r2SCAN run on tetragonal Ti₂WIn (space group No. 123) (remark: without LO-TO splitting) finished: ω_max(Γ) = 290 cm-1
rVV10 run on trigonal Sn₂PtTe₆ (space group No. 164) (remark: without LO-TO splitting) finished: ω_max(Γ) = 148 cm-1
PBEsol on HSE06 bands + spin-orbit coupling run on 4H-carborundum (space group No. 186), +3% (101̄0) biaxial strain finished: spherically averaged electron mobility μn (300 K) = 1174 cm² V⁻¹ s⁻¹, average in-plane electron mobility at 300 K (strain plane) = 1456 cm² V⁻¹ s⁻¹, electron mobility perpendicular to the strained plane at 300 K = 609.2 cm² V⁻¹ s⁻¹, isotropically averaged hole mobility (T = 300 K) = 405.9 cm² V⁻¹ s⁻¹, μh (strain-plane average, 300 K) = 198.8 cm² V⁻¹ s⁻¹, mobility of holes along the normal to the strained plane at T = 300 K = 820.3 cm² V⁻¹ s⁻¹; vs measured: unstrained SiC (4H, P63mc): electron mobility 950 cm²/(V s) (300 K, drift mobility), hole mobility 115 cm²/(V s)
MS1 run on tetragonal HfV₂N (space group No. 129) finished: density of electronic states g(E) within roughly 0.2 eV on either side of the Fermi level = 0.781 states/eV per atom
HISS run on orthorhombic Cu₂GeS₂Se (space group No. 44) finished: bulk modulus B0 = 73 GPa
PBEsol run on monoclinic molybdenum diphosphide (space group No. 12) finished: heat of formation = -0.62 eV/atom
LDA run on 1T-palladium diselenide finished: volume = 19.2 Å3/atom; vs measured: PdSe2 (Pbca): volume 21.20 Å³/atom (diffraction)
r2SCAN+rVV10 run on FePtCu2 (space group P4mm) finished: heat of formation = -0.08 eV/atom
PBEsol run on tetragonal TiNi₂P₂ (space group No. 139) finished: heat of formation = -0.79 eV/atom
r2SCAN run on CaCd7O8 (space group P3m1) (remark: doubtful) finished: mean electronic dielectric constant ε∞ = 5.392, long-wavelength index of refraction (isotropic average) = 2.322
GFN1-xTB (tight binding) run on monoclinic zirconium trisulphide (space group No. 11), -1.2% (001) biaxial strain (remark: doubtful: it relaxed to a cell whose proportions differ from the given one's by over 8%) finished: volume = 18.7 Å3/atom
PBEsol run on PbZn3Se2Te2 (space group Pm) finished: lowest zone-center optical phonon frequency (negative if imaginary) = 31.07 cm-1
GW (G0W0@HSE06) run on orthorhombic LiSiNO (space group No. 59) finished: calculated VBM–CBM gap = 6.53 eV
MACE-MPA-0 (machine-learned potential) run on K2AcScSe4 (space group P2/m) finished: volume = 31.1 Å3/atom
BLYP run on cubic Mg₂GeSe₄ (space group No. 227), pressure: 4.5 GPa finished: lowest zone-center optical phonon frequency (negative if imaginary) = 39.81 cm-1
GAM run on tetragonal Pd₄Zn₂GaSn (space group No. 123) finished: volume = 15.8 Å3/atom
r2SCAN run on PdSe2F (space group C2221), +3% uniaxial strain along [100], other dimensions held (remark: without LO-TO splitting) finished: ω_max(Γ) = 310 cm-1
LAK run on Heusler ZrPd₂Sn finished: calculated VBM–CBM gap = 0.00 eV
HSE06 run on W2CSi (space group Pmn21) finished: heat of formation = 0.11 eV/atom
PBEsol run on LiMgPdSn-type VFeCoSi finished: lowest zone-center optical phonon frequency (negative if imaginary) = 234.0 cm-1
HSE06 run on hexagonal V₄NiGaC₂ (space group No. 187) finished: second-order elastic constant C33 = 388.6 GPa, second-order elastic constant C44 = 102.2 GPa, ν (Hill average) = 0.283, aggregate compressional wave velocity VP = 7.430 km s⁻¹, polycrystalline transverse sound velocity = 4.090 km s⁻¹, θD from elastic constants = 609.1 K
r2SCAN run on Ba2Sr2As2O (space group I4/mmm) finished: volume = 29.7 Å3/atom
optB88-vdW run on cubic Cu₃SbS₄ (space group No. 215), +2.4% axial strain in the [111] direction finished: volume = 20.5 Å3/atom; vs measured: unstrained Cu3SbS4 (I-42m): volume 19.55 Å³/atom (diffraction)
HSE06 run on rhombohedral La₂ZnHfO₆ (space group No. 148), at the lattice parameters of La₂ZnPtO₆ finished: calculated VBM–CBM gap = 5.90 eV
PET-MAD-S 1.6+D3(BJ) (machine-learned potential) run on Rb2AgAuSe2 (space group P-6m2) finished: volume = 28.7 Å3/atom
PET-OMat-S (machine-learned potential) run on rhombohedral Au₄SiP (space group No. 166) finished: arithmetic mean of the Voigt and Reuss shear moduli = 17.98 GPa, VRH-averaged elastic modulus E = 50.77 GPa, second-order elastic constant C11 = 118.6 GPa, second-order elastic constant C12 = 86.63 GPa, second-order elastic constant C13 = 84.07 GPa, second-order elastic constant C33 = 119.1 GPa
PBEsol run on rhombohedral CsClF₆ (space group No. 148) (remark: doubtful) finished: average electron effective mass = 3.02 m_0
PBEsol run on tetragonal Ba₂GeSiN₄ (space group No. 82) finished: harmonic mean of the directional hole effective masses = 1.039 m_0, arithmetic mean of the Voigt and Reuss shear moduli = 51.02 GPa, VRH-averaged elastic modulus E = 134.8 GPa, second-order elastic constant C11 = 246.4 GPa, second-order elastic constant C12 = 76.19 GPa
r2SCAN run on monoclinic ZrScRh₁₀ (space group No. 12), -1.5% axial strain in the [100] direction finished: volume = 14.6 Å3/atom
HISS run on cubic CdRh₂Zn (space group No. 225) finished: density of electronic states g(E) within roughly 0.2 eV on either side of the Fermi level = 0.408 states/eV per atom, arithmetic mean of the Voigt and Reuss shear moduli = 65.61 GPa, VRH-averaged elastic modulus E = 174.5 GPa, second-order elastic constant C11 = 224.2 GPa, second-order elastic constant C12 = 144.6 GPa, second-order elastic constant C44 = 91.75 GPa
MS1 run on tetragonal AgCuHgSnS₄ (space group No. 82) (remark: doubtful: it includes the strain energy of another functional's geometry) finished: heat of formation = -0.23 eV/atom
HISS run on In4NPAs2 (space group R3m), -2% uniaxial strain along [1-100] finished: volume = 23.6 Å3/atom